When RuCu4Al3 in P3m1 is calculated with PBEsol, the C33 is 269.0 GPa, the C44 is 48.83 GPa, the VRH Poisson's ratio is 0.337, the longitudinal sound velocity vl (polycrystalline) is 5.534 km s⁻¹, the polycrystalline shear wave velocity is 2.743 km s⁻¹ and the Debye temperature (elastic) is 388.7 K.
When SrSc2O4 in Pnma is calculated with AM05, the calculated band gap Eg is 3.40 eV.
When TiRhPdAg in Pmmm is calculated with optPBE-vdW (remark: without LO-TO splitting), the top zone-centre optical mode is 223 1/cm.
When ZrNb in Fd-3m is calculated with PBEsol, the near-Fermi-level density of states (DOS, window half-width ≈ 0.2 eV) is 1.705 states/eV per atom and the average Fermi velocity is 4.202 10⁵ m/s.
When ε-NiIn in P6/mmm is calculated with PBEsol, the mean atomic volume is 16.8 Å³/atom.
We ran HISS on C11b Cr2Al in I4/mmm (+0.8% biaxial strain in the (110) plane) and found that its calculated band gap Eg is 0.00 eV.
When ZrMo2Si6 in C222 is calculated with HSE06, the calculated band gap Eg is 0.00 eV.
We ran r2SCAN on Nb4Pt in Fmmm (remark: without LO-TO splitting) and found that its top zone-centre optical mode is 208 1/cm.
In the lab, unstrained EuAgSeF (P4/nmm) shows a volume of 19.89 Å³/atom (293 K, diffraction). When EuAgSeF in P4/nmm (+1% [110] uniaxial strain) is calculated with SOGGA, the mean atomic volume is 18.5 Å³/atom.
When Be2SSe in P-4m2 (+0.8% [110] uniaxial strain) is calculated with r2SCAN, the mean atomic volume is 15.9 Å³/atom.
We ran SevenNet-l3i5 (machine-learned potential) on In2Al2P3As in P-4m2 and found that its mean atomic volume is 24.3 Å³/atom.
When Sc6CuAuIn4 in I4/mmm (-1.5% isotropic strain within the (001) plane) is calculated with r2SCAN, the mean atomic volume is 20.8 Å³/atom.
We ran AM05 on Ca2MgGa3 in R-3m and found that its mean atomic volume is 21.5 Å³/atom.
We ran PBEsol on SbNbO4 in P21/c and found that its maximum phonon frequency at Γ (simulation cell) is 860.0 1/cm.
When GeSiO4 in Cmmm is calculated with LAK, the calculated minimum vertical band gap is 4.008 eV.
When Cd2Sn3O8 in C2/m (P = 6 GPa) is calculated with r2SCAN, the mean atomic volume is 13.0 Å³/atom.
When CaAl2TiO6 in R3 is calculated with MS-PBEl, the E_form is -2.98 eV per atom.
When Mg2ZnO3 in Cc (+1.2% biaxial strain in the (001) plane) is calculated with r2SCAN, the mean atomic volume is 12.0 Å³/atom.
When Sc3InN4 in I4/mmm is calculated with PBEsol, the mean atomic volume is 11.5 Å³/atom.
We ran AM05 on V2Co3 in I4/mmm (P = 4 GPa) and found that its magnetic moment is 0.35 μB per atom.
When BaBe2As2 in I4/mmm is calculated with HSE06, the calculated band gap Eg is 0.75 eV.
When Na2Ta2SeS3 in P3m1 is calculated with r2SCAN, the calculated density is 6.626 g/cc, the mean nearest-neighbor separation is 2.590 Å, the cell length a is 3.426 Å, the c lattice constant is 14.38 Å and the avg. NN distance at the Na site (6 neighbors) is 2.826 Å.
We ran HISS on AlIn3P2AsSb in P1 (+2% [010] uniaxial strain) and found that its calculated minimum vertical band gap is 1.545 eV, its E(ε) − E(0) is 2.285 meV per atom and its axial stress under uniaxial loading (tensile positive) is 1.409 GPa.
When RbCdSb in P63/mmc (on the lattice of CsCdSb) is calculated with HSE06, the calculated minimum vertical band gap is 0.483 eV.
We ran LDA on Al3InN2PAs in Pmm2 and found that its near-Fermi-level density of states (DOS, window half-width ≈ 0.4 eV) is 0.141 states/eV per atom.
We ran HSE06 on Ga4NP2Sb in Pmm2 and found that its softest optical mode frequency at q = 0 (negative if unstable) is 58.25 1/cm.
We ran PBEsol on SrPd4In in F-43m and found that its softest optical mode frequency at q = 0 (negative if unstable) is 53.87 1/cm, its EPC constant λ is 0.425 and its electron mean free path at 300 K is 5.387 nm.
We ran PBEsol on Os2AlInO8 in P-1 and found that its mean In–neighbor distance (6 nearest neighbors) is 2.143 Å.
We ran PBEsol on Hf4IrAu in P4/mmm (+3% uniaxial strain along [001], other dimensions held) (remark: without LO-TO splitting) and found that its top zone-centre optical mode is 167 1/cm.
When Zr2N2Se in P63/mmc (+1% biaxial strain in the (0001) plane) is calculated with r2SCAN, the E(ε) − E(0) is 3.102 meV per atom and the average in-plane stress (tensile positive) is 3.164 GPa.
When KLiO in P4/nmm is calculated with PBEsol, the bulk elastic modulus is 36 GPa.
We ran r2SCAN on Ba2LaAsO6 in Fm-3m and found that its calculated density is 6.535 g/cc, its mean nearest-neighbor separation is 2.131 Å, its cell length a is 8.407 Å and its avg. NN distance at the La site (6 neighbors) is 2.346 Å.